Br_S (site 1 of 2) in 4Hb-TaS2 (1-in-24 replacement) was studied in PET-OMat-S (machine-learned potential) (remark: doubtful: it includes the strain energy of another functional's geometry), where its substitution energy E_sub equals 0.18 eV. Within r²SCAN, L12 Fe3Ge is found to have an elastic stiffness coefficient c44 of 110.5 GPa, a maximum local spin moment of 2.704 Bohr magnetons, a Poisson's ratio (Voigt–Reuss–Hill average) of 0.307, a longitudinal acoustic velocity (polycrystalline average) of 5.684 km/s, a transverse sound velocity vt of the polycrystalline aggregate of 3.000 km/s and an elastic Debye temperature θD of 432.6 K. Experimentally, it has an ordered moment of 2.2 μB (for Fe, by magnetisation measurements). Neutral V_Mg in Mg2Cd2HgTe5 in C2 (30-atom cell, chemical potentials of the pure elements) was studied in MACE-MPA-0 (machine-learned potential), where its E_f equals 2.28 eV. Mn_Ag in ScAgSn2Se4 in P2/m (1-in-4 replacement) was studied in PBEsol+DMFT, where its largest persistent d-electron local moment in the paramagnet equals 4.792 Bohr magnetons and its instantaneous d-shell moment (maximum over sites) equals 4.815 Bohr magnetons. Within HSE, In5Ga3As8 in P3m1 is found to have a calculated largest Eg near the Fermi energy of 0.445 eV and a calculated HOMO-LUMO energy gap ΔEHL of 0.445 eV. Rb8Pt2AsP3 in Cm was studied in MACE-MPA-0 (machine-learned potential), where its E_form equals -0.37 eV per atom. Neutral H_i in Ta3Mo2 in I4/mmm (simulation box of 25 atoms) was studied in r²SCAN, where its DOS near EF (about ±0.4 eV) equals 0.779 states/eV per atom. Within HSE, Sc4RhPt2Zn in R-3m is found to have a DOS near EF (about ±0.2 eV) of 0.392 states/eV per atom. Within GAM, neutral V_N in Ac2NOCl in P3m1 (30-atom cell, chemical potentials of the pure elements) (remark: doubtful: it includes the strain energy of another functional's geometry) is found to have an E_f of 2.75 eV. Within GGA-PBEsol, the (001) face of Cs2PaF7 in C2/c (d_slab = 3.5 Å) is found to have a calculated lowest direct band-gap energy E_dir of 4.464 eV. Ti3SiO in Cmcm was studied in HSE, where its DOS near EF (about ±0.4 eV) equals 0.316 states/eV per atom. Rh_Nb in Ca2Nb2O7 in Fd-3m (1-in-8 replacement) was studied in HSE, where its calculated largest Eg near the Fermi energy equals 1.559 eV, its calculated HOMO-LUMO energy gap ΔEHL equals 0.146 eV, its total spin magnetic moment of the cell equals 2 Bohr magnetons and its maximum local spin moment equals 1.024 Bohr magnetons. Measurements on undoped Ca2Nb2O7 (phase not stated) find a band gap of 4.3 eV (powder). Within WC, the (101) surface of KGaPo2 in I4/mcm (11.0 Å film) is found to have a calculated lowest direct band-gap energy E_dir of 1.123 eV. A neutral Sb-on-Pd antisite (next to 3 Mg, 7 Pd and 2 Sb) in MgPd4Sb in C2/m (36-atom cell) was studied in GGA-PBEsol, where its DOS near EF (about ±0.4 eV) equals 0.389 states/eV per atom. Within HISS, Sc2In3Ga3N8 in Cm is found to have a calculated largest Eg near the Fermi energy of 2.906 eV and a calculated HOMO-LUMO energy gap ΔEHL of 2.906 eV. Within r²SCAN, Al_Ga (site 4 of 4) in Sc2TiGa9 in P4/mmm (1-in-18 replacement) is found to have a DOS near EF (about ±0.4 eV) of 0.372 states/eV per atom.